Simulation summary

Q: What does GGA-PBE give for Na2YAuF6 (Fm-3m)?
A: The electron effective mass m* is 0.62 m₀.

Q: What does GGA-PBE give for CeTi2Ga2Sb (P4mm) (at 2 GPa)?
A: The magnetic moment per atom is 0.14 μB per atom.

Task: estimate the LDA result for Cd6Se5Te (P3m1).
Answer: volume per atom 27.8 Å³ per atom

Q: What does GFN1-xTB (tight binding) give for CdZnGa4O8 (F-43m) (remark: without LO-TO splitting)?
A: The ω_max(Γ) is 530 cm⁻¹.

Q: What does HSE06@PBE give for Zn4Te2SSe (Amm2) (under 4 GPa)?
A: The computed direct band gap is 1.897 eV.

Task: estimate the GGA-PBEsol result for V3MoO6 (R3).
Answer: electronic DOS in a window of about ±0.2 eV centered on the Fermi energy 0.333 states/eV per atom, near-E_F spin polarization 42.42 % and maximum spin magnetic moment on a single atom 1.224 Bohr magnetons

Q: What does LDA give for BiSbTe3 (R3m)?
A: The C44 is 42.99 GPa.

Task: estimate the PET-MAD-S 1.6 (machine-learned potential) result for ScInAl2N4 (P2/m).
Answer: G_VRH 155.3 GPa and VRH-averaged elastic modulus E 379.2 GPa

Q: What does r2SCAN+D3(BJ) give for water (P42nm) (uniaxial strain ∥ [001]: +3.6%, transverse dimensions constant)?
A: The electron effective mass m* is 0.45 m₀.

Q: What does MACE-MPA-0+D3(BJ) (machine-learned potential) give for Mg4TiSiO8 (F-43m)?
A: The lowest Γ-point phonon frequency excluding acoustic modes (imaginary reported as negative) is 180.4 cm⁻¹.

Q: What does PET-MAD-S 1.6 (machine-learned potential) give for Ba3SrNb2O9 (P-3m1) (+6.75% shear strain between [1-100] and [11-20])?
A: The strain energy is 14.11 meV per atom and the stress in shear is 4.201 GPa.

Task: estimate the LDA result for Ga4PAs3 (Cm).
Answer: volume per atom 21.7 Å³ per atom

Task: estimate the r²SCAN result for rutile SnO2 (P42/mnm).
Answer: formation enthalpy -1.87 eV/atom
In experiments on SnO2 (P42/mnm), the formation enthalpy is -138.8 kcal/mol (rutile).

Q: What does GGA-PBE give for ScV2N2Br (P-6m2)?
A: The formation enthalpy is -0.89 eV/atom.

Task: estimate the GFN1-xTB (tight binding) result for ordered Si0.5Ge0.5 (P3m1) (under 1 GPa) (remark: without LO-TO splitting).
Answer: ω_max(Γ) 444 cm⁻¹
Measurements on Si0.5Ge0.5 (diamond-type random alloy, Fd-3m) find a highest zone-centre phonon of 490 cm⁻¹ (film, 300 K, Raman scattering).

Q: What does r²SCAN give for GeAs2S2Te2 (Imm2) (remark: doubtful: it includes the strain energy of another functional's geometry)?
A: The formation enthalpy is 0.05 eV/atom.

Q: What does LAK give for Ga3B2N5 (I-4m2) (shear strain of +1.5% between the [001] and [110] directions)?
A: The computed VBM–CBM gap is 3.56 eV.

Task: estimate the LDA result for B2Te5 (I4/m).
Answer: electron effective mass m* 0.34 m₀

Task: estimate the GGA-PBEsol result for YIn3Si2 (P6/mmm).
Answer: volume per atom 23.0 Å³ per atom

Task: estimate the HSE06@PBE result for CdSnO2 (P4mm) (lattice fixed to that of MgSnO2).
Answer: computed VBM–CBM gap 1.17 eV

Q: What does GGA-PBE give for Fe9PtNi2 (P4/mmm)?
A: The formation enthalpy is -0.04 eV/atom.

Q: What does PET-OMat-S+D3(BJ) (machine-learned potential) give for ordered InP0.5As0.5 (P3m1) (under biaxial strain of +3% in the (0001) plane, other dimensions fixed)?
A: The lowest Γ-point phonon frequency excluding acoustic modes (imaginary reported as negative) is 30.12 cm⁻¹.

Task: estimate the PET-OMAD-S (machine-learned potential) result for anatase titanium dioxide (under uniaxial strain of +2% in the [001] direction).
Answer: lowest Γ-point phonon frequency excluding acoustic modes (imaginary reported as negative) 132.6 cm⁻¹

Task: estimate the GGA-PBEsol result for a two-dimensional crystal of chromium germanium telluride.
Answer: mean nearest-neighbour (NN) spacing 2.584 angstrom, vertical height h between the lowest and highest atoms 3.401 angstrom, a-axis lattice constant 6.788 angstrom and average nearest-neighbor distance at the 4-coordinate Ge site 2.548 angstrom